Simulation summary

According to r²SCAN, the (010) surface of SnSi2 [Imm2] (6.1 Å film, hydrogen-capped) has an ionization potential of 4.96 eV.
According to r²SCAN, TiSnGe4O12 [C2, No. 5] has a mean interatomic distance between titanium and its 6 nearest neighbouring atoms of 1.993 Å and a mean interatomic distance between tin and its 6 nearest neighbouring atoms of 2.067 Å.
According to r²SCAN, neutral selenium on the sulfur site (Se_{S}) (next to 3 Mo) in TiMoS2Se2 [P3m1, No. 156] (24 atoms per supercell, pure elements as reference) (remark: doubtful: it includes the strain energy of another functional's geometry) has a ΔEf of 0.25 eV.
According to CHGNet 0.3.0 (machine-learned potential), ordered Mg0.25Zn0.75O (010) [Amm2, No. 38] (3.9 Å thick film) (remark: doubtful: the cell's symmetry or starting geometry may have kept it from a lower structure) has a surface energy of 2.14 J m-2.
According to SevenNet-l3i5 (machine-learned potential), a bismuth atom occupying a germanium lattice site (Bi_{Ge}) (site 3 of 4) in ordered Sn0.125Si0.375Ge0.5 [P3m1, No. 156] (1 out of 16) has an energy of substitution of 0.82 eV.
According to LDA, ordered NiGe0.5Si0.5 [P21/m, No. 11] (remark: doubtful: it includes the strain energy of another functional's geometry) has an enthalpy of formation of -0.49 eV per atom.
According to rSCAN, Ge2PBr [Pmn21] has a directionally averaged hole effective mass (harmonic mean) of 0.429 m_0.
At the GGA-PBE level, NbMo2 (100) [Fmmm, No. 69] (6.4 Å thick film) (remark: doubtful: the cells may differ in a second way, such as a distortion that only some of them made, so their differences needn't come from the stated change) shows a DOS within ~0.2 eV of EF of 1.416 states/eV per atom.
At the GGA-PBE level, a sheet of WTiTe2Se2 (remark: doubtful) shows a work function φ of 5.02 eV.
According to GGA-PBEsol, a neutral Se vacancy (site 1 of 3) in a sheet of Ga8Se7S (32-atom cell) has an ionization potential of 5.51 eV.
At the PBE+D3(BJ) level, a sheet of 1T-SnSe2 [P-3m1] (4 layers) shows a mean nearest-neighbour (NN) spacing of 2.731 Å, an out-of-plane distance between the outermost atoms of 21.27 Å and an avg. interlayer spacing of 6.027 Å.
According to rev-vdW-DF2, a sheet of ordered CrSe0.5Te0.5 [P4mm, No. 99] (1 monolayer) has a mean nearest-neighbour (NN) spacing of 2.473 Å, an out-of-plane distance between the outermost atoms of 3.566 Å and a cell length a of 3.541 Å.
At the PBEsol+D4 level, a neutral P vacancy (4-fold site) in CuP2 [P21/c] (24-atom cell, P-rich) shows a ΔEf of 2.53 eV.
Measurements on YAuSn (P63mc) find a volume of 22.87 Å³/atom (diffraction). According to GGA-PBEsol, half-Heusler YAuSn [F-43m, No. 216] has an average volume per atom of 24.3 Å^3/atom.
According to GGA-PBEsol, ordered Hg0.8Zn0.2Se0.2Te0.8 [R3m, No. 160] has an average volume per atom of 32.0 Å^3/atom.
Experimentally, bulk SiO2 (hexagonal, P3121) has a band gap of 8.9 eV (direct). According to HSE06@PBE, a (0001) slab of low quartz (SiO2) (5.5 Å thick film) has a calculated band-gap energy of 5.40 eV.
When Si (Fd-3m) is measured, the volume is 20.02 Å³/atom (diffraction). At the GGA-PBEsol level, diamond cubic Si [Fd-3m, No. 227] shows an average volume per atom of 20.1 Å^3/atom.
At the GGA-PBEsol level, a neutral Sc vacancy in ScTaInC [P63mc] (under +0.8% of biaxial strain in the (0001) plane, 32-atom cell) shows a DOS within ~0.4 eV of EF of 0.430 states/eV per atom.
At the PET-OMAD-S (machine-learned potential) level, Mg2CdHg3S6 [Cm] shows a GH of 15.82 GPa, a Hill Young's modulus EH of 43.46 GPa, a maximum phonon frequency at Γ (simulation cell) of 336.8 cm^-1, a ΔE_mix vs. R3m CdHgS2 and R3m MgHgS2 of -0.073 meV/atom, a Poisson's ratio (Hill) of 0.374 and a longitudinal wave speed cL in a polycrystal of 3.796 km s⁻¹.
According to LDA, a sheet of PbSb2Te4 [R-3m, No. 166] (number of layers: 2) has an ionization potential of 5.04 eV.
According to GGA-PBEsol, Pt3NiAl6 [P3m1] has a calculated band-gap energy of 0.00 eV.
According to PET-OMAD-S (machine-learned potential), ordered Hf0.25Zr0.25Ti0.5O2 [I-4, No. 82] (remark: doubtful: the cell and its end members may not have kept one structure) has a ΔE_mix vs. I-42m HfZr3O8 and I-42m HfTi3O8 of -49.48 meV/atom.
Experiment gives PbSe (Fm-3m) an electron affinity of 4.2 eV. At the r²SCAN level, rock salt PbSe (001) (15.4 Å thick film) shows an EA of 3.61 eV.
According to GGA-PBEsol, a neutral arsenic vacancy (V_{As}) in SrSn2As2 [R-3m, No. 166] (35-atom supercell at +1.6% (0001) epitaxial strain) has a mean outward NN displacement Δr around the defect of -0.058 Å and a maximum atomic displacement in the host lattice of 0.153 Å.
According to LDA, Cu2Al3 [I4/mmm] has a DOS within ~0.4 eV of EF of 0.327 states/eV per atom.
At the rev-vdW-DF2 level, a lutetium atom occupying a hafnium lattice site (Lu_{Hf}) in CdI2-type HfTe2 (dopant: Lu, 25%) shows a DOS within ~0.4 eV of EF of 0.245 states/eV per atom.
According to GGA-PBEsol, ordered SrTe0.25S0.75 [Pm-3m, No. 221] has an effective mass of electrons of 0.37 m_0.
At the GGA-PBEsol level, ordered PbGe0.5Si0.5O4 [Pmmm, No. 47] shows a volumetric mass density of 7.745 g/cm^3, a mean nearest-neighbour (NN) spacing of 1.939 Å, a cell length a of 3.087 Å, a cell parameter along the b axis of 6.598 Å, a cell length c of 6.768 Å and a mean interatomic distance between lead and its 6 nearest neighbouring atoms of 2.098 Å.
Experiment gives Y2Si2O7 (C2/m) a shear modulus of 65 GPa, a Young's modulus of 170 GPa and a Poisson's ratio of 0.32. At the MACE-MPA-0 (machine-learned potential) level, β-Y2Si2O7 [C2/m, No. 12] shows a GH of 57.62 GPa, a Hill Young's modulus EH of 151.0 GPa, a Poisson's ratio (Hill) of 0.310, a longitudinal wave speed cL in a polycrystal of 7.348 km s⁻¹, a polycrystalline shear wave velocity of 3.853 km s⁻¹ and an elastic Debye temperature θD of 539.4 K.
According to PET-OMat-S (machine-learned potential), PtNiGeSi (010) [P21/m, No. 11] (5.4 Å thick film) has a surface energy of 1.29 J m-2.
According to GGA-PBE, hexagonal close-packed Ni (0001) (12.3 Å thick film) has a DOS within ~0.2 eV of EF of 2.083 states/eV per atom, a spin polarization ratio near the Fermi energy of -83.42 % and a largest local magnetic moment (spin contribution) of 0.661 μB.
According to GGA-PBE, ordered Zr0.5Ti0.5O2 (100) [I-4m2, No. 119] (7.8 Å thick film) has an EA of 3.84 eV.